Calculated properties

Compound, Symmetry, Functional, Remark, Result, measured
baddeleyite-type NbON, -, DFT-HSE06, -, calculated least direct gap 2.81 eV, "NbON (P21/c): optical gap = 2.1 eV (at an unstated temperature, on a film)"
MgNi4O8, R3m, r2SCAN+U, -, calculated least direct gap 0.42 eV, -
Tb2HgO4, C2/m, r2SCANh, 4f levels left out, calculated least direct gap 3.64 eV, -
NaZnAs, P4/nmm, DFT-HSE06, -, calculated least direct gap 1.15 eV; density 4.41 g/cm³; energy above competing phases -93 meV/atom, -
MgMo2O4, Fd-3m, DFT-HSE06, -, calculated least direct gap 2.62 eV; density 5.71 g/cm³, -
Ba3Al3N5, C2/c, DFT-HSE06, -, calculated least direct gap 2.93 eV, -
LiSiS2, P2/c, DFT-HSE06, -, calculated least direct gap 3.77 eV, -
AgBS2, I-42d, DFT-HSE06, -, calculated least direct gap 3.14 eV; calculated band gap with spin-orbit coupling 3.00 eV, -
BaCaPb, Pnma, DFT-HSE06, -, calculated least direct gap 0.64 eV, -
ordered CdSn0.5Si0.5As2, I-4, DFT-HSE06, -, calculated least direct gap 0.84 eV, -
Cu4TiTe4, P-43m, DFT-HSE06, -, calculated least direct gap 1.72 eV, -
CaCoRuO5, P-1, DFT-HSE06, -, calculated least direct gap 2.00 eV, -
Ca2VCl6, C2/m, r2SCAN+U+rVV10, -, calculated least direct gap 3.31 eV, -
zinc-blende CdTe, F-43m, DFT-HSE06, -, calculated least direct gap 1.57 eV; calculated band gap with spin-orbit coupling 1.27 eV, "band gap = 1.45 eV (298 K), band gap = 1.56 eV (zincblende, 300 K)"
ordered TlSe0.5S0.5, Fmmm, HSE06+D3, -, calculated least direct gap 1.13 eV; density 8.31 g/cm³; energy above competing phases 5 meV/atom, -
CuGa3As2Te2, P-4m2, DFT-HSE06, -, calculated least direct gap 0.92 eV, -
CaO, F-43m, DFT-HSE06, -, calculated least direct gap 5.35 eV; density 2.63 g/cm³; energy above competing phases 213 meV/atom, "CaO (Fm-3m): smallest direct gap = 7.08 eV (assigned to Γ though others put the least direct gap at X, at an unstated temperature); CaO (lime, Fm-3m): density = 3.37 g/cm³"
ordered Mg0.4Cd0.6Se, I-4m2, r2SCAN+rVV10, -, calculated least direct gap 1.78 eV, -
MgBeGe2P4, I-4, DFT-HSE06, -, calculated least direct gap 2.00 eV; density 3.19 g/cm³; energy above competing phases 50 meV/atom, -
LaP3O9, C2221, DFT-HSE06, -, calculated least direct gap 7.56 eV, -
Mg2HgS3, Fdd2, DFT-HSE06, -, calculated least direct gap 2.78 eV, -
Na2ReBr6, P21/c, DFT-HSE06, -, calculated least direct gap 2.76 eV; calculated band gap with spin-orbit coupling 2.54 eV, -
AgReF6, R-3, DFT-HSE06, -, calculated least direct gap 1.77 eV, -
half-Heusler ScPtSb, F-43m, DFT-HSE06, -, calculated least direct gap 1.31 eV, -